WC-type NbN was studied in DFT (PBEsol), where its electronic density of states near the Fermi level (within about 0.2 eV) equals 0.124 states/eV per atom, its direction-averaged Drude plasma frequency equals 1.694 eV, its c-axis unscreened plasma energy equals 1.411 eV, its product of resistivity and electron mean free path, averaged over directions equals 55.39 10⁻¹⁶ Ω m², its ρ_0λ within the basal plane equals 49.11 10⁻¹⁶ Ω m² and its c-axis resistivity scaling figure of merit (ρ_0λ) equals 74.44 10⁻¹⁶ Ω m². In the lab, NbN (Fm-3m) shows a plasma energy of 10.6 eV (film, ellipsometry).
vacancy-ordered double perovskite Rb2HfCl6 was studied in hybrid DFT (HSE06), where its cell length a equals 10.34 angstrom, its ρ equals 3.381 g cm⁻³ and its avg. NN distance r_NN equals 2.713 angstrom.
Within DFT (r2SCAN), η-Ti3N2 [R-3m] is found to have a ρ of 4.997 g cm⁻³, an avg. NN distance r_NN of 2.137 angstrom, a cell length a of 2.938 angstrom, a lattice parameter c of 22.88 angstrom and a d_avg (Ti site to first-shell neighbours) of 2.140 angstrom.
Within r²SCAN+SOC, the Sc-Hf-Pt compound ScHf2Pt3 [P4/mmm] is found to have a computed E_g of 0.00 eV.
MgCdH2O2F2 [Pm] was studied in SevenNet-0 (machine-learned potential), where its modulus of rigidity (Hill average) equals 30.74 GPa, its Young's modulus E in the Hill approximation equals 81.07 GPa, its Poisson's ratio (Voigt–Reuss–Hill average) equals 0.319, its longitudinal sound velocity v_l (polycrystalline) equals 5.314 km/s, its transverse acoustic velocity v_T in polycrystalline form equals 2.742 km/s and its elastic Debye temperature θ_D equals 416.1 K.
the Nb-Ta-Mo compound Nb2TaMo [Fm-3m] was studied in rSCAN, where its V/N equals 17.2 Å³ per atom.
Ba3SeTe2 [P-3m1] was studied in PBE0, where its computed E_g equals 3.07 eV.
HgMg4Se4Te [Imm2] was studied in DFT (PBEsol) (remark: doubtful), where its orientationally averaged electronic relative permittivity ε_r,∞ equals 6.045 and its directionally averaged long-wavelength refractive index equals 2.459.
the Gd-Ir-Ga compound GdIr2Ga2 [I4/mmm] (uniaxially strained by -2% along [001]) was studied in PBEsol+U, where its net magnetic moment μ equals 1.44 μB/atom.
RbLiSe [P4/nmm] was studied in PET-OMat-S (machine-learned potential), where its heat of formation equals -1.19 eV/atom.
Within hybrid DFT (HSE06), K2TlTaSe4 [I-42m] is found to have a computed E_g of 2.96 eV.
La3As2P [P-3m1] was studied in hybrid DFT (HSE06), where its modulus of rigidity (Hill average) equals 46.64 GPa, its Young's modulus E in the Hill approximation equals 115.2 GPa, its C11 equals 131.2 GPa, its C12 equals 37.48 GPa, its C13 equals 48.70 GPa and its C33 equals 119.2 GPa.
Within DFT (PBEsol), MgBe4S2Se3 [Imm2] (using the CdBe4S2Se3 cell parameters) is found to have a static dielectric constant κ of 8.3.
Within PET-OMAD-S (machine-learned potential), Ruddlesden–Popper Sr4Ti3O10 ((001) biaxial strain, ε = +0.5%) is found to have a strain energy of 0.589 meV atom⁻¹ and a direction-averaged in-plane stress σ_ip (positive for tension) of 1.513 GPa.
Within DFT (r2SCAN), the Sc-Rh-In compound Sc4RhIn [P4/mmm] is found to have a lowest optical phonon frequency at Γ (imaginary shown as negative) of 79.06 cm-1.
LiZnN [F-43m] was studied in GW (G₀W₀@PBEsol), where its computed E_g equals 1.48 eV. In the lab, LiZnN (F-43m) shows a band gap of 1.98 eV (photoacoustic spectroscopy).
Within DFT (r2SCAN), the niobium hafnium carbide NbHfC [P3m1] is found to have an electronic density of states near the Fermi level (within about 0.2 eV) of 0.925 states/eV per atom, an average electron speed at the Fermi level of 2.995 10⁵ m/s, a direction-averaged Drude plasma frequency of 4.419 eV, an intraband plasma frequency ω_p (E ∥ ab) of 4.477 eV, a c-axis unscreened plasma energy of 4.301 eV and a product of resistivity and electron mean free path, averaged over directions of 8.821 10⁻¹⁶ Ω m².
Ba3CaO4 [Cmmm] was studied in r²SCAN+D3(BJ) (remark: without LO-TO splitting), where its top zone-centre optical mode equals 447 cm-1.
Within MS-PBEl, the Ni-Pd-Al compound NiPd4Al5 [P4/mmm] is found to have an electronic density of states near the Fermi level (within about 0.2 eV) of 0.327 states/eV per atom.
Within vdW-DF-C09, Ba2Ge3Sn [Pmm2] (remark: doubtful: it includes the strain energy of another functional's geometry) is found to have a heat of formation of -0.61 eV/atom.
Within HISS, PtPdPb4 [P4/mmm] is found to have a bulk modulus of 76 GPa.
Within BEEF-vdW, Hf3Au [Pm-3n] is found to have a V/N of 20.6 Å³ per atom.
Within DFT (PBEsol), Ca2C4N4SeS3 [P1] is found to have a modulus of rigidity (Hill average) of 17.31 GPa, a Young's modulus E in the Hill approximation of 43.75 GPa, a highest phonon frequency at q = 0 for the cell used in the calculation of 2037 cm-1, a Poisson's ratio (Voigt–Reuss–Hill average) of 0.264, a longitudinal sound velocity v_l (polycrystalline) of 4.652 km/s and a transverse acoustic velocity v_T in polycrystalline form of 2.636 km/s.
Within SevenNet-0 (machine-learned potential), the hafnium zirconium vanadium nitride HfZr2VN4 [Pmmm] is found to have a modulus of rigidity (Hill average) of 68.63 GPa, a Young's modulus E in the Hill approximation of 188.9 GPa, a Poisson's ratio (Voigt–Reuss–Hill average) of 0.376, a longitudinal sound velocity v_l (polycrystalline) of 6.383 km/s, a transverse acoustic velocity v_T in polycrystalline form of 2.841 km/s and an elastic Debye temperature θ_D of 423.8 K.